Formula & Space group & System & Method & Remark & Result & experiment \\
\hline
cubic Mn$_2$FeGa & - & biaxially strained by -3% in the (001) plane & PBEsol+DMFT & - & largest screened d-shell local moment in the paramagnetic phase 2.858 μB; largest equal-time local magnetic moment of any d shell 3.193 μB & - \\
TiCuPtAl & No. 216 & - & PET-OMat-S (machine-learned potential) & - & mean atomic volume 14.6 Å³/atom & - \\
Zn$_3$BiI$_3$ & No. 6 & in the Zn$_3$SbI$_3$ lattice & DFT-HSE06 & - & calculated E$_g$ (direct) 1.104 eV & - \\
Rb$_2$CdBr$_4$ & No. 139 & - & DFT-r2SCAN & - & E$_{form}$ -1.71 eV atom⁻¹ & - \\
Ta2W3CN4 & P3m1 & - & MACE-MPA-0 (machine-learned potential) & - & mean atomic volume 10.4 Å³/atom & - \\
Ti4RhCu & P4/mmm & - & DFT-PBEsol & doubtful & free-carrier plasma energy in the c direction 2.511 eV & - \\
ordered Ga$_{0.6}$Al$_{0.4}$Bi & No. 5 & - & DFT-PBEsol & - & density of states N(E) averaged over approximately E$_F$ ± 0.4 eV 0.083 states/eV per atom; highest Γ-point phonon frequency of the simulation cell 270.3 cm⁻¹ & - \\
Rb2InLuS4 & P2/m & on the lattice of Rb2InScS4 & DFT-PBEsol & - & calculated E$_g$ (direct) 1.605 eV & - \\
BaO & F-43m & - & DFT-PBEsol & without LO-TO splitting & maximum zone-center phonon frequency (no LO-TO splitting) 270 cm⁻¹ & BaO (Fm-3m): highest zone-centre phonon = 146 cm⁻¹ (infrared TO mode) \\
Cu$_2$SnS$_3$ (dicopper tin trisulfide) & No. 9 & pressure: 3 GPa & HISS & - & calculated E$_g$ (direct) 1.473 eV & - \\
Ta$_3$W & No. 123 & - & DFT-HSE06 & - & density of states N(E) averaged over approximately E$_F$ ± 0.2 eV 0.797 states/eV per atom; mean Fermi speed 7.417 10⁵ m/s & - \\
ordered Ta$_2$CSi$_{0.5}$Ge$_{0.5}$ & No. 187 & - & PET-OMat-S (machine-learned potential) & - & softest optical mode frequency at q = 0 (negative if unstable) 68.73 cm⁻¹ & - \\
Li3TaSe3S & Cm & - & DFT-HSE06 & without LO-TO splitting & maximum zone-center phonon frequency (no LO-TO splitting) 410 cm⁻¹ & - \\
Ag$_3$In$_2$GaO$_6$ & No. 12 & - & DFT-r2SCAN & - & mean atomic volume 13.8 Å³/atom & - \\
Li$_6$YLuSb$_4$ & No. 12 & - & DFT-PBEsol & - & bulk elastic modulus 47 GPa & - \\
YIn$_2$Al & No. 123 & - & rVV10 & - & E$_{form}$ -0.35 eV atom⁻¹ & - \\